First-principles data

1. InN2Sc in P4/mmm, no. 123: DFT-PBE (remark: without LO-TO splitting) highest zone-center phonon frequency 492 cm-1
2. GaAlAs2 in P3m1, -2.4% biaxial strain in the (0001) plane: DFT-PBEsol strain normal to the (0001) plane 1.162 %
3. Cu2NiZn in P4/mmm, no. 123: DFT (r2SCAN) density of states within about 0.2 eV of the Fermi level 0.271 states/eV per atom, mean Fermi velocity 6.564 10⁵ m/s
4. LuAlHfO5 in Amm2, at 6 GPa: DFT (r2SCAN) lattice constant a 10.30 Å, lattice constant b 3.807 Å, lattice constant c 10.23 Å, density 7.620 g/cm³, mean distance to the nearest neighbour 1.958 Å, shortest distance from O to its first shell of neighbours 1.829 Å
5. 2H-zinc monoselenide: PBE+D3(BJ) calculated band gap 1.37 eV; vs measured: band gap 2.8 eV (wurtzite)
6. TiSe in Pnma, +1.6% uniaxial strain along [100]: DFT-PBEsol longest distance from Se to its first shell of neighbours 2.706 Å, mean transverse strain -0.656 %
7. Pb2SiC in Pmm2, -3.6% uniaxial strain along [001], other dimensions held: DFT (LDA) calculated band gap 0.00 eV
8. AlCuIn in Fmmm, no. 69: DFT-PBE density of states within about 0.2 eV of the Fermi level 0.371 states/eV per atom
9. AgInAsCl in P3m1, +2% biaxial strain in the (0001) plane: BLYP volume 32.2 Å³/atom
10. Mg4SSe2Te in Pm, no. 6: DFT-PBE formation energy -1.18 eV/atom
11. AsB2N in P-6m2, no. 187: optB88-vdW volume 13.7 Å³/atom
12. NbAs in I41md, on the lattice of NbP: DFT-PBE (remark: doubtful) elastic constant C44 68.88 GPa, Poisson's ratio (Hill average) 0.338, longitudinal speed of sound in a polycrystal 6.481 km/s, transverse speed of sound in a polycrystal 3.204 km/s, elastic Debye temperature 424.8 K; vs measured: unstrained NbAs (Weyl semimetal phase, I41md): Debye temperature 450 K (single crystal, calorimetric, thermal relaxation calorimetry)
13. MoW in Ama2, no. 40: DFT-PBEsol volume 15.8 Å³/atom
14. CrMoO6 in P21/m, no. 11, -0.75% biaxial strain in the (001) plane: rev-vdW-DF2 hole mass (harmonic mean over directions) 1.877 m_e, energy relative to the unstrained cell 0.617 meV/atom, mean in-plane stress, positive in tension -0.944 GPa
15. BaO6PbTi2 in P4/mmm, no. 123, at 5 GPa: DFT (r2SCAN) calculated smallest direct gap 2.306 eV
16. LuO6TeTi in P312, no. 149: DFT-PBE density 6.525 g/cm³, mean distance to the nearest neighbour 2.029 Å, lattice constant a 5.262 Å, lattice constant c 4.738 Å, mean distance from the Te site to its 6 nearest neighbours 2.047 Å